First-principles data

SCAN run on Ti3Ru4Ir (space group R-3m) finished: computed band-gap energy = 0.0 eV
HSE06 hybrid DFT run on BaSrPdAg (space group Amm2), -2% equibiaxial strain in (001) finished: density of states N(E) averaged over approximately E_F ± 0.2 eV = 0.453 states/eV per atom, average electron speed at the Fermi level = 5.590 10⁵ m/s, strain energy = 4.205 meV per atom, average in-plane stress (tensile positive) = -1.079 GPa
DFT (PBEsol) run on Bi2SiO5 (space group Cmc2_1) finished: cell parameter a = 15.17 Å, b = 5.481 Å, unit-cell edge length c = 5.327 Å, ρ = 7.888 g/cm³, average nearest-neighbor distance = 1.904 Å, mean nearest-neighbour (NN) distance of bismuth for a coordination number of 6 = 2.369 Å [observed: a = 15.19, c = 5.314 Å (on the paper's own axes)]
RPA@r2SCAN run on AgH2N (space group P-42_1m) finished: enthalpy of formation = 0.3 eV per atom
r2SCAN+SOC run on Zr2CN (space group I4_1/amd) finished: density of states N(E) averaged over approximately E_F ± 0.2 eV = 0.227 states/eV per atom
r2SCAN+D3(BJ) run on CsNaCdTe2 (space group I-4m2) finished: enthalpy of formation = -1.0 eV per atom
HSE06 hybrid DFT run on NaBeSb (space group P-6m2) finished: computed direct band gap = 2.005 eV, hole effective mass m_h* harmonically averaged over directions = 0.382 m₀
r2SCAN meta-GGA run on Hg3ZnTe4 (space group Pm), under uniaxial strain of -3.6% in the [100] direction, other dimensions fixed finished: strain energy = 10.64 meV per atom, σ (uniaxial, tension positive) = -2.910 GPa
HSE06 hybrid DFT run on Zn4SSe3 (space group I-42m), under uniaxial strain of +2% in the [001] direction, other dimensions fixed finished: computed direct band gap = 2.501 eV
r2SCAN+rVV10 run on Cu2SiS3 (space group Imm2), -1.5% equibiaxial strain in (010) finished: mean atomic volume = 17 Å³/atom
HSE06 hybrid DFT run on LaC8 (space group P6/mmm) finished: computed band-gap energy = 0.0 eV
PET-OMAD-S (machine-learned potential) run on NaInO2 (space group R-3m) (remark: without LO-TO splitting) finished: highest phonon wavenumber at q = 0 (without LO–TO splitting) = 465 cm-1
HSE06 hybrid DFT run on CsKNa2Te2 (space group P4mm), +2.4% equibiaxial strain in (110) finished: computed band-gap energy = 2.5 eV
r2SCAN meta-GGA run on L21 ScCo2Sn, +1.5% equibiaxial strain in (001) finished: magnetization M = 0.3 μB per atom [observed: unstrained ScCo2Sn (Fm-3m): saturation moment per atom = 0.255 μB (at 4.2 or 5 K)]
DFT (PBEsol) run on La2GaFeO6 (space group R-3) (remark: not the ground state) finished: magnetization M = 0.5 μB per atom
HISS run on Cd4HgSTe4 (space group R3m) finished: computed direct band gap = 1.046 eV, hole effective mass m_h* harmonically averaged over directions = 0.218 m₀